Compound	Symmetry	Case	Method	Remark	κL along the c axis at 300 K [W/m-K]	measured
Mg2CdO3	P-3m1	P = 6 GPa	DFT-r2SCAN	doubtful	11.35	-
Ag2HgGeTe4	I-42m	-	DFT-r2SCAN	doubtful: two programs disagree under PBEsol	0.786	-
InGa3N4	P3m1	-	DFT-PBEsol	doubtful	56.16	In0.25Ga0.75N (alloy, P63mc): thermal conductivity = 2.8 W/(m K) (film, 608 nm, 295 K, time-domain thermoreflectance)
AgCd2GaS4	I-42m	-	DFT-r2SCAN	doubtful: two programs disagree under PBEsol	2.529	-
CaZrTeO6	P312	-	DFT-r2SCAN	doubtful	3.755	-
HfZrS4	P-3m1	superlattice with 1/1 periodicity	r2SCAN+D3(BJ)	doubtful: two programs disagree under rev-vdW-DF2	1.493	-
InGaAl3As5	R3m	-	DFT-r2SCAN	doubtful	12.89	-
CdHgS2	P3m1	2 + 2 superlattice	DFT-r2SCAN	doubtful	1.003	-
rhombohedral boron nitride	-	P = 3 GPa	r2SCAN+rVV10	doubtful	22.13	BN (hexagonal (α-BN), P63/mmc) at ambient pressure: thermal conductivity = 2.9 W/(m K) (along c)
molybdenum dinitride	P-6m2	under biaxial strain of -3% in the (0001) plane	DFT-r2SCAN	doubtful: two programs disagree under PBEsol	247.6	-
1T-hafnium disulfide	P-3m1	-	rev-vdW-DF2	doubtful: two programs disagree under rev-vdW-DF2	3.239	-
Cd3HgSTe3	R3m	-	DFT-r2SCAN	doubtful	1.055	-
Hg2Zn2S3Se	R3m	-	DFT-r2SCAN	doubtful	0.406	-
Al7P4As2Sb	R3m	-	DFT-r2SCAN	doubtful	16.06	-
In6AlAs6P	R3m	-	DFT-PBEsol	doubtful	9.979	-
InAl2N3	P-3m1	uniaxial strain ε = +3% along [1-100]	DFT-PBEsol	doubtful	9.302	-
boron monoselenide	R-3m	under biaxial strain of -0.8% in the (0001) plane	r2SCAN+D3(BJ)	doubtful: the cell may not be fully relaxed	3.819	-
Cd4HgS5	R3m	-	DFT-PBEsol	doubtful: two programs disagree under PBEsol	2.082	-
NaBeBi	P63/mmc	-	DFT-r2SCAN	doubtful: two programs disagree under PBEsol	1.041	-
HgZn7S6Te2	P3m1	under biaxial strain of +3% in the (0001) plane	DFT-PBEsol	doubtful	1.990	-
2H-molybdenum ditelluride	-	-	rVV10	doubtful: two programs disagree under rVV10	2.135	thermal conductivity = 2.5 W/(m K) (single crystal, along c, 300 K, TDTR)
ferroelectric lithium tantalate	R3c	-	DFT-r2SCAN	-	8.343	thermal conductivity = 4.2 W/(m K) (single crystal)
magnesium boron nitride	P4/mmm	Pmmm initial structure	DFT-PBEsol	doubtful	10.97	-
Zr2GeTiO8	I-4	-	DFT-PBEsol	doubtful: two programs disagree under PBEsol	3.995	-
In2PAs	R-3m	-	DFT-PBEsol	doubtful	11.20	-
LaAgZnAs2	P3m1	-	DFT-r2SCAN	doubtful	0.995	-
PbGe5	P3m1	-	DFT-r2SCAN	doubtful; metallic, and in good metals electrons carry most of the heat; the lattice part leaves out scattering by electrons, so may be too high	8.545	-
CdHgTe2	P-4m2	-	DFT-r2SCAN	doubtful	1.263	-
Lu2Zn2AsSbO2	P4mm	-	DFT-PBEsol	doubtful	1.304	-
chalcopyrite copper indium telluride	-	-	DFT-r2SCAN	doubtful	7.797	thermal conductivity = 4.9 W/(m K) (chalcopyrite, 300 K)
Lu2S2Te	P-3m1	-	DFT-r2SCAN	doubtful: two programs disagree under PBEsol	2.034	-
MgHgZn2S4	R3m	-	DFT-PBEsol	doubtful: two programs disagree under PBEsol	0.673	-